Computed values

TASK gives tetragonal iron boride Fe3B2 (P4/mbm, No. 127) (at 3 GPa) a net magnetic moment of 1.45 μB/atom.
r2SCAN+D3(BJ) predicts that trigonal hafnium zirconium titanium selenide HfZrTiSe6 (P312, No. 149) (+1% biaxial strain in the (0001) plane) has a calculated smallest direct gap of 0.829 eV.
r2SCAN+D3(BJ) predicts that triclinic C4H6N4O3S2 (P-1, No. 2) has a volume of 10.5 Å³/atom. In the lab, it shows a volume of 10.81 Å³/atom (100 K, diffraction).
r2SCAN+rVV10 predicts that C4H12Br4FeAs (F-43m) (at 3 GPa) (remark: doubtful) has a mean electron effective mass of 5.80 m_e.
TM predicts that orthorhombic Cr-Cu compound CrCu3 (Pmmn, No. 59) (on the lattice of CrRh3) has a net magnetic moment of 0.94 μB/atom.
hybrid DFT (HSE06) predicts that Mn4FeIr3 (I4/mmm) (remark: doubtful) has a volume of 14.7 Å³/atom.
hybrid DFT (HSE06) gives orthorhombic Ti-Ag-Al compound Ti2Ag3Al3 (Pmmm, No. 47) a density of states within about 0.2 eV of the Fermi level of 0.492 states/eV per atom.
DFT-PBEsol gives tetragonal ordered In0.5Ga0.5As0.5Sb0.5 (P4/mmm, No. 123) (at 1.5 GPa) a volume of 22.7 Å³/atom.
DFT-PBEsol predicts that monoclinic zirconium vanadium molybdenum nitride ZrVMo2N4 (P2/m, No. 10) (P2/m order with 44% unlike pairs) has a density of states within about 0.4 eV of the Fermi level of 0.453 states/eV per atom.
optPBE-vdW predicts that monoclinic tantalum niobium telluride Ta2Nb3Te4 (Cm, No. 8) has a density of states within about 0.2 eV of the Fermi level of 0.582 states/eV per atom.
DFT (LDA) predicts that monoclinic nickel manganese sulfide NiMn2S4 (C2/m, No. 12) (remark: not the ground state) has a net magnetic moment of 0.20 μB/atom.
DFT-PBEsol gives MnNi6Zn (P4/mmm) a lattice constant a of 4.976 Å, a lattice constant c of 3.495 Å, a density of 9.065 g/cm³ and a mean distance to the nearest neighbour of 2.474 Å.
DFT (r2SCAN) predicts that tetragonal Co-Ir-Zn compound CoIr4Zn (P4/mmm, No. 123) (on the lattice of CoPt4Zn) has a net magnetic moment of 0.34 μB/atom.
TM predicts that cubic barium bismuth nitride BaBiN3 (Pm-3m, No. 221) (on the lattice of BaBiO3) has a calculated band gap of 0.00 eV.
vdW-DF2 predicts that orthorhombic Ba-Au-Al-Ga compound BaAu2AlGa (Pmm2, No. 25) has a density of states within about 0.2 eV of the Fermi level of 0.602 states/eV per atom.
r2SCAN+rVV10 gives orthorhombic niobium titanium nitride Nb3TiN3 (Immm, No. 71) a density of states within about 0.2 eV of the Fermi level of 0.434 states/eV per atom.